Calculated properties

Task: estimate the vdW-DF3-opt1 result for orthorhombic Rb4Zn2PbSn [Amm2].
Answer: computed bandgap energy 0.4 eV

Task: estimate the r2SCAN result for the (10-10) surface of RuRh2Pd [R-3m] (7.7 Å film).
Answer: computed bandgap energy 0.0 eV

Q: What does HSE06 give for hexagonal Hf3PtAl3Ge2 [P-62m]?
A: The computed bandgap energy is 0.0 eV.

Q: What does HSE06 give for the (100) surface of Y3PSb2 [I4/mmm] (10.5 Å film)?
A: The computed bandgap energy is 0.0 eV.

Task: estimate the r2SCAN+rVV10 result for the (10-10) surface of delafossite AgAlO2 [R-3m] (5.0 Å film).
Answer: computed bandgap energy 0.0 eV
When bulk AgAlO2 (3-layer polytype, R-3m) is measured, the band gap is 3.2 eV (powder, diffuse reflectance).

Q: What does r2SCAN give for CsK3H4S2Se2 [P1]?
A: The computed bandgap energy is 3.4 eV.

Q: What does HISS+SOC give for a 2D sheet of monoclinic Ga3TeSeS [Cm] (2 layers)?
A: The computed bandgap energy is 2.2 eV.

Task: estimate the HSE06 result for the monoclinic Cd3Hg2S3Se2 (100) surface [C2] (18.8 Å film).
Answer: computed bandgap energy 1.4 eV